{"formula": "Pb2ZnSeTe2", "sg": "I4mm, no. 107", "xc": "DFT-PBE", "volume [Å³ per atom]": 30.0}
{"formula": "wurtzite aluminum antimonide", "sg": "P63mc, no. 186", "xc": "DFT-PBEsol", "volume [Å³ per atom]": 29.2, "measured": "AlSb (F-43m): volume 28.86 Å³/atom (diffraction)"}
{"formula": "NaBiPI", "sg": "R3m, no. 160", "case": "in the AgBiPI lattice", "xc": "DFT-PBEsol", "mean distance to the nearest neighbour [Å]": 2.819, "mean distance from the Na site to its 6 nearest neighbours [Å]": 2.920}
{"formula": "FeSi-type RuSi", "sg": "P213", "xc": "DFT-PBEsol", "lattice constant a [Å]": 4.690, "density [g/cm³]": 8.318, "mean distance to the nearest neighbour [Å]": 2.378, "shortest distance from Ru to its first shell of neighbours [Å]": 2.378, "longest distance from Ru to its first shell of neighbours [Å]": 2.873, "measured": "a = 4.7 Å (cubic, T^4), density 8.25 g/cm³ (FeSi type)"}
{"formula": "silver orthoborate (Ag3BO3)", "sg": "R32, no. 155", "xc": "DFT (LDA)", "volume [Å³ per atom]": 12.4, "measured": "volume 13.59 Å³/atom (diffraction)"}
{"formula": "Au2AgSn", "sg": "P-6m2, no. 187", "xc": "PET-OMAD-S (machine-learned potential)", "formation energy [eV per atom]": 0.00}
{"formula": "CsKCdSe2", "sg": "P-4m2, no. 115", "case": "in the CsKMgSe2 lattice", "xc": "MACE-MPA-0 (machine-learned potential)", "elastic constant C44 [GPa]": 5.79, "Poisson's ratio (Hill average)": 0.348, "longitudinal speed of sound in a polycrystal [km/s]": 3.024, "transverse speed of sound in a polycrystal [km/s]": 1.461, "elastic Debye temperature [K]": 148.1}
{"formula": "Sn5MgO6", "sg": "Pm, no. 6", "xc": "PBE+D3(BJ)", "volume [Å³ per atom]": 17.5}